HgCN2 (space group P21/c) / rev-vdW-DF2 / V/N 15.7 Å³ per atom; vs measured: volume 15.25 Å³/atom (diffraction)
orthorhombic Sc₄AsTeSeS (space group Imma, no. 74), Imma order with 100% unlike pairs / MACE-MPA-0 (machine-learned potential) / bulk elastic modulus 77 GPa
FeSi-type CrGe, -3% biaxial strain in the (001) plane, other dimensions held / rSCAN / electronic DOS in a window of about ±0.2 eV centered on the Fermi energy 0.692 states/eV per atom / spin polarization around the Fermi energy 9.13 % / maximum local spin moment 1.857 μB
monoclinic Cu₈NiCoPt₄ (space group P2/m, no. 10) / DFT (LDA) / electronic DOS in a window of about ±0.4 eV centered on the Fermi energy 0.628 states/eV per atom / spin polarization around the Fermi energy -34.58 % / maximum local spin moment 1.527 μB
Co3Ag2Cu2 (space group Cm) / MVS / electronic DOS in a window of about ±0.2 eV centered on the Fermi energy 0.856 states/eV per atom / spin polarization around the Fermi energy -69.29 % / maximum local spin moment 1.961 μB
tetragonal HfSrBaS₄ (space group I4mm, no. 107) / HISS / calculated band gap 1.92 eV
monoclinic SiO₂ (space group P2₁/c, no. 14), -2.25% biaxial strain in the (100) plane, other dimensions held / rev-vdW-DF2 / direction-averaged hole mass m_h (harmonic mean) 2.970 m_0
Cu7Au (space group P-6m2) / DFT (r2SCAN) / ΔE_f 0.01 eV per atom
Y3PdMg2 (space group P4/mmm) / MS-PBEl (remark: doubtful: it includes the strain energy of another functional's geometry) / ΔE_f -0.37 eV per atom
rhombohedral CdCsP₃O₆ (space group R3, no. 146) / MACE-MPA-0 (machine-learned potential) / lowest optical-branch frequency at the BZ center (negative for an imaginary mode) 64.13 1/cm
monoclinic Cl (space group C2/m, no. 12) / HSE06+D3(BJ) (remark: doubtful) / direction-averaged hole mass m_h (harmonic mean) 1.399 m_0
rock-salt BaS (space group Fm-3m), +0.8% biaxial strain in the (111) plane / MACE-MPA-0 (machine-learned potential) / elastic strain energy 1.029 meV atom⁻¹ / mean in-plane stress σ_∥ (positive = tensile) 0.607 GPa
orthorhombic PdPt₂Fe₈Mn (space group Amm2, no. 38), +6.75% shear strain between [001] and [010] / DFT (r2SCAN) (remark: not the ground state) / ⟨d_NN⟩ 2.556 Å / shortest Fe–neighbor distance in the first coordination shell 2.502 Å / longest center-to-vertex distance in the Fe coordination polyhedron 2.776 Å
tetragonal MoLi₂Te₄ (space group I4̄2m, no. 121), at 1 GPa / hybrid DFT (HSE06) / calculated band gap 0.50 eV
orthorhombic GaIn₄AsSb₄ (space group Imm2, no. 44), +1.6% biaxial strain in the (001) plane / DFT-PBEsol / mean in-plane stress σ_∥ (positive = tensile) 0.934 GPa
orthorhombic CdMgTe₂ (space group Amm2, no. 38) / hybrid DFT (HSE06) / a 4.655 Å / unit-cell parameter b 9.321 Å / c 12.99 Å / crystallographic density D_x 4.617 g/cm³ / ⟨d_NN⟩ 2.814 Å / shortest Te–neighbor distance in the first coordination shell 2.800 Å
orthorhombic AgScBaTe₃ (space group Cmcm, no. 63) / DFT-PBEsol / Hill shear modulus 22.74 GPa / VRH Young's modulus 57.93 GPa / Hill-averaged Poisson ratio 0.274 / isotropic aggregate V_P 3.389 km/s / speed of sound (shear waves, polycrystal) 1.891 km/s
chalcopyrite-type ZnGeP₂, +2% uniaxial strain along [110] / DFT-PBEsol / elastic strain energy 3.021 meV atom⁻¹ / uniaxial stress (+ tensile, − compressive) 2.508 GPa
anti-CdCl2-type Y₂C, +0.75% biaxial strain in the (10-10) plane / DFT-PBEsol / electronic DOS in a window of about ±0.2 eV centered on the Fermi energy 0.930 states/eV per atom / average Fermi velocity 2.307 10⁵ m/s / elastic strain energy 0.915 meV atom⁻¹ / mean in-plane stress σ_∥ (positive = tensile) 0.906 GPa
Co3FePdNi3 (space group P4mm) / hybrid DFT (HSE06) / electronic DOS in a window of about ±0.2 eV centered on the Fermi energy 0.405 states/eV per atom / spin polarization around the Fermi energy -48.29 % / maximum local spin moment 3.355 μB
CrGaBr2F (space group P4/mmm), spins ferromagnetic / DFT-PBEsol / ΔE_f -1.07 eV per atom
trigonal Ni₄Co₅Rh (space group P3m1, no. 156), -0.75% biaxial strain in the (0001) plane / DFT-PBEsol / a 2.480 Å / c 20.09 Å / crystallographic density D_x 9.809 g/cm³ / ⟨d_NN⟩ 2.434 Å / shortest Ni–neighbor distance in the first coordination shell 2.430 Å / longest center-to-vertex distance in the Ni coordination polyhedron 2.590 Å
orthorhombic AgCu (space group Pmma, no. 51) / AM05 / electronic DOS in a window of about ±0.2 eV centered on the Fermi energy 0.342 states/eV per atom
rhombohedral GaIn₂Sc₂N₅ (space group R3̄m, no. 166) / DFT (r2SCAN) (remark: doubtful) / electron effective mass m* 0.51 m_0